CHGNet 0.3.0 (machine-learned potential) gives Hf3BN2 (#71) (-0.75% isotropic strain within the (001) plane) a lowest zone-centre optic mode frequency (negative when imaginary) of 98.74 cm⁻¹.
PET-OMAD-S (machine-learned potential) predicts that AlY2Mg (#225) has a polycrystalline longitudinal elastic wave velocity v_l of 4.832 km s⁻¹, a polycrystalline shear wave velocity of 2.795 km s⁻¹ and a θ_D from elastic constants of 319.2 K.
DFT-HSE06 gives Mn2HgCd3Te6 (#156) (remark: not the ground state) an enthalpy of formation of -0.59 eV/atom.
TPSS predicts that Pd2Mn (#71) (remark: not the ground state; doubtful: it includes the strain energy of another functional's geometry) has an enthalpy of formation of -0.19 eV/atom.
DFT-PBEsol gives Al2In3As2NP2 (#8) a density of states within about 0.4 eV of the Fermi energy of 0.033 states/eV per atom, a highest Gamma-point phonon wavenumber of the calculated cell of 678.2 cm⁻¹ and a mixing enthalpy with respect to Cm In3Al2N3P2 and Cm In3Al2As3P2 of 1.194 meV atom⁻¹.
PET-MAD-S 1.6 (machine-learned potential) gives face-centered cubic platinum (+1% uniaxial deformation along [111]) an average volume per atom of 15.4 Å³/atom. In the lab, unstrained Pt (Fm-3m) shows a volume of 15.09 Å³/atom (diffraction).
MACE-MPA-0+D3(BJ) (machine-learned potential) gives AlAuS2 (#166) a C44 of 15.31 GPa, a Poisson's ratio (Hill) of 0.345, a polycrystalline longitudinal elastic wave velocity v_l of 4.436 km s⁻¹, a polycrystalline shear wave velocity of 2.160 km s⁻¹ and a θ_D from elastic constants of 270.5 K.
DFT-PBEsol predicts that InAlSi2O7 (#5) has an average volume per atom of 10.7 Å³/atom.
DFT-r2SCAN gives PtPd2Cs2Se4 (#69) a unit-cell edge length a of 6.520 angstrom, a unit-cell parameter b of 11.37 angstrom, a c lattice constant of 14.41 angstrom, a theoretical density of 6.156 g/cm3, an average distance from each atom to its closest neighbor of 2.768 angstrom and a shortest bond length from Cs to its first coordination sphere of 3.805 angstrom.
GLLB-SC gives In2Ga2PAs3 (Fmm2) a computed energy band gap of 0.50 eV.
DFT-r2SCAN predicts that Pd (Fm-3m) (+0.75% biaxial strain in the (111) plane) has a density of states within about 0.2 eV of the Fermi energy of 2.148 states/eV per atom, a mean Fermi velocity ⟨v_F⟩ of 2.929 10⁵ m/s, an isotropically averaged Drude plasma energy of 7.313 eV, a free-carrier plasma energy in the ab plane of 7.218 eV, a Drude plasma energy ħω_p along the c axis of 7.501 eV and an orientation-averaged ρλ product of 4.475 10⁻¹⁶ Ω m². When unstrained Pd (Fm-3m) is measured, the plasma energy is 5.67 eV (from infrared Drude fit, optical), the plasma energy is 5.5 eV and the plasma energy is 5.46 eV (Drude fit by eye to infrared optical constants).
DFT-HSE06 gives AlNi2Y2 (#71) (in the unit cell of Er2Ni2Al) a density of states within about 0.2 eV of the Fermi energy of 0.466 states/eV per atom.
DFT (LDA) predicts that Si2GeSn (Fmm2) (+1.5% uniaxial strain along [001]) has an average volume per atom of 25.2 Å³/atom.
AM05 gives VRh (P4/mmm) a density of states within about 0.4 eV of the Fermi energy of 1.087 states/eV per atom.
DFT-PBEsol predicts that MgZnCdBeSe4 (I-4) has a bulk modulus B_0 of 60 GPa.
SCAN+rVV10 gives LaLiTe2 (#166) an average volume per atom of 31.5 Å³/atom.